## C2H4N2Se2 (P21/c)
HISS+SOC results
theoretical min. direct gap: 3.031 eV
harmonic average of the effective mass of holes over crystal directions: 1.309 m_e

## Sn6SSeTe4 (Cm)
GW (G0W0@r2SCAN) results
remark: doubtful
theoretical min. direct gap: 0.275 eV

## monoclinic Pb3SnS4 (C2/c), -1% [001] uniaxial strain
DFT-HSE06 results
theoretical min. direct gap: 0.422 eV
energy difference ΔE with respect to the unstrained lattice: 0.563 meV/atom
uniaxial stress σ (positive in tension): -0.694 GPa

## orthorhombic In2B2N3P (Imm2), in the In2B2N3As lattice
DFT-HSE06 results
theoretical min. direct gap: 0.923 eV

## monoclinic HfAl2F8 (C2/m), -2% biaxial strain parallel to (010)
GW (G0W0@HSE06) results
theoretical min. direct gap: 6.707 eV

## half-Heusler zirconium nickel tin (F-43m)
DFT-HSE06 results
theoretical min. direct gap: 1.222 eV
lab value: smallest direct gap = 1.0 eV (half-Heusler, single crystal, optical reflectivity with Kramers-Kronig analysis)

## monoclinic Li4Nb4SO7 (Cm), +2.25% biaxial strain parallel to (001)
DFT-HSE06 results
theoretical min. direct gap: 2.134 eV

## rhombohedral ordered RuSi0.75Ge0.25 (R3), +2.4% [1-100] uniaxial strain
rSCAN results
theoretical min. direct gap: 0.324 eV

## tetragonal Pb3MgS4 (P4/mmm)
DFT-PBEsol results
theoretical min. direct gap: 0.163 eV

## triclinic C10H6S2 (P-1), external pressure of 0.5 GPa
r2SCAN+D3(BJ)-ATM results
theoretical min. direct gap: 2.536 eV

## monoclinic Na7Ag5Sb4O16 (P2)
DD-RSH-CAM results
theoretical min. direct gap: 3.663 eV

## triclinic ordered Ir2Te1.25S1.75 (P1), -2.4% biaxial strain parallel to (001)
DFT-HSE06 results
theoretical min. direct gap: 0.572 eV
median energy of optical excitations: 3.268 eV

## triclinic C8H16N2O8S2 (P-1), external pressure of 2 GPa
HSE06+D3(BJ) results
theoretical min. direct gap: 4.587 eV

## rhombohedral RbAuF6 (R-3), +0.5% biaxial strain parallel to (0001)
DFT-HSE06 results
theoretical min. direct gap: 4.565 eV

## SnSc6Te10 (R-3m), +1.5% biaxial strain in the (0001) plane
rev-vdW-DF2 results
theoretical min. direct gap: 0.727 eV

## trigonal Cs2Li4WO6 (P-3m1)
DFT-HSE06 results
theoretical min. direct gap: 4.611 eV

## trigonal CaPb2Te3 (P-3m1), in the SrPb2Te3 lattice
DFT-HSE06 results
theoretical min. direct gap: 1.694 eV
GH: 22.34 GPa
aggregate Young's modulus Y (VRH): 54.82 GPa
c11: 61.15 GPa
c12: 15.87 GPa
c13: 23.13 GPa

## monoclinic ordered CdAlSi0.5Ge0.5O4F (C2), -1.6% [010] uniaxial strain
DFT-HSE06 results
theoretical min. direct gap: 4.487 eV
energy difference ΔE with respect to the unstrained lattice: 2.194 meV/atom
uniaxial stress σ (positive in tension): -4.003 GPa

## perovskite MgGeO3 (Pnma)
evGW@r2SCAN results
theoretical min. direct gap: 6.302 eV
median energy of optical excitations: 14.11 eV
lab value: MgGeO3 (Pbca): optical gap = 5.68 eV (polycrystal, 295 K, diffuse reflectance)

## trigonal GeSb4S7 (P-3m1), under biaxial strain of +1.5% in the (0001) plane, other dimensions fixed
r2SCAN0 results
theoretical min. direct gap: 1.635 eV

## rhombohedral Ge2S3H2 (R-3), -0.75% biaxial strain parallel to (0001)
rev-vdW-DF2 results
theoretical min. direct gap: 2.170 eV

## tetragonal ordered CaSn0.5Ge0.5O3 (I4/m), in the Ca2TiGeO6 lattice
DFT (LDA) results
theoretical min. direct gap: 3.270 eV

## rhombohedral Sc2C3N6 (R-3c)
M06-HF results
theoretical min. direct gap: 10.82 eV

## K4TlInCl6 (C2/m), +1.5% biaxial strain in the (010) plane
DFT-PBEsol results
theoretical min. direct gap: 3.351 eV